Crystal & Symmetry & System & Functional & Remark & Calculated band gap [eV] & expt. \\
\hline
Heusler GaMnCo$_{2}$ & Fm$\bar{3}$m & uniaxial strain ε = +1.5% along [111] & WC & - & 0.00 & unstrained GaMnCo2 (L2_1 full Heusler, Fm-3m): band gap 0 eV (metallic, no gap) \\
Al$_{2}$PtCo & Pmc2$_{1}$ & cell parameters taken from CoCuAl$_{2}$ & HISS & - & 0.00 & - \\
CdMg3O4 & R-3m & - & PBEsol0 & - & 4.59 & - \\
CuFeO & P4/nmm & - & PBEsol+SOC & not the ground state & 0.00 & - \\
Ag$_{4}$PtPdY$_{6}$ & I4/mmm & - & HSE & - & 0.00 & - \\
Cd$_{5}$ZnSe$_{2}$Te$_{4}$ & P3m1 & - & GGA-PBEsol & - & 0.26 & - \\
NiScAs & F$\bar{4}$3m & cell parameters taken from ScPdAs & M06-HF & - & 4.04 & - \\
YSH & P6$_{3}$/mmc & - & HSE & - & 2.86 & - \\
AuBa$_{2}$As & Fm$\bar{3}$m & cell parameters taken from Ba$_{2}$AuSb & HISS+SOC & - & 1.00 & - \\
gallium niobate (GaNbO$_{4}$) & C2/m & -0.75% isotropic strain within the (001) plane & DD-PBE0 & - & 5.79 & - \\
wurtzite cadmium selenide & P6$_{3}$mc & ε$_{biax}$ = +2% in the (10$\bar{1}$0) plane, all other strains zero & HSE & - & 1.38 & unstrained CdSe (α, P63mc): band gap 1.74 eV (298 K) \\
HfZr2O6 & Cm & - & CAM-B3LYP & - & 9.00 & - \\
ordered CsSnBr$_{2.5}$I$_{0.5}$ & Amm2 & - & DD-r2SCANH & - & 1.82 & CsSnBr2.5I0.5 (alloy, Pm-3m): band gap 1.71 eV (diffuse reflectance) \\
SnLu$_{4}$C$_{2}$Sb & P$\bar{6}$m2 & cell parameters taken from Sc$_{4}$SnC$_{2}$Sb & HSE12s & - & 0.00 & - \\
LaBiSc2O6 & R3 & - & HSE & - & 4.32 & - \\
Zn$_{2}$Pt$_{4}$Y$_{3}$Ca & C2 & cell parameters taken from CaY$_{3}$Pt$_{4}$Cd$_{2}$ & HSE & - & 0.00 & - \\
Hg$_{2}$Cd$_{3}$MgTe$_{6}$ & P3m1 & uniaxially strained by +3.6% along [1$\bar{1}$00], zero transverse strain & HSE & - & 0.72 & - \\
PtTi$_{3}$B$_{4}$ & Pmmm & - & optPBE-vdW & - & 0.00 & - \\
Ba2SrZrAl2O9 & P-3m1 & - & HSE & - & 0.00 & - \\
AlB$_{4}$N$_{5}$ & R3m & at 10 GPa & r2SCAN-L & - & 3.18 & - \\
ordered Hf$_{0.5}$Ti$_{0.5}$SeTe & P$\bar{3}$m1 & - & HISS & - & 0.00 & - \\
ordered In$_{0.5}$Al$_{0.5}$Si & P4/mmm & - & DFT-LDA & - & 0.00 & - \\
Sr$_{2}$BaO$_{3}$ & Cmcm & - & HSE & - & 4.16 & - \\
CdSiPBi & I2$_{1}$2$_{1}$2$_{1}$ & uniaxial strain ε = +2.4% along [010] & r2SCAN+D4 & - & 0.00 & - \\
2H-tantalum disulfide & P6$_{3}$/mmc & - & HSE06+D3(BJ) & - & 0.00 & - \\
Ga$_{3}$AlGeO$_{8}$ & Cm & - & HSE & - & 4.60 & - \\
ordered CsAcSe$_{0.5}$S$_{1.5}$ & Pm & uniaxial strain ε = +0.8% along [100] & HSE & - & 3.39 & - \\
LiSb$_{3}$O$_{4}$F$_{2}$ & Amm2 & - & HSE & - & 3.50 & - \\
SrAgGa & Imm2 & - & SCAN & - & 0.00 & - \\
Zn4SSe3 & P3m1 & -1.5% biaxial strain in the (0001) plane, other dimensions held & HSE & - & 2.52 & - \\
ordered Cd$_{0.5}$Zn$_{0.5}$S$_{0.5}$Se$_{0.5}$ & Pmm2 & - & evGW@r2SCAN & - & 2.37 & Cd0.5Zn0.5S0.5Se0.5 (wurtzite, P63mc): band gap 2.45 eV (film, 300 K, optical transmission) \\
spinel nickel germanate & - & +1% isotropic strain within the (001) plane & r2SCAN+rVV10 & - & 2.13 & - \\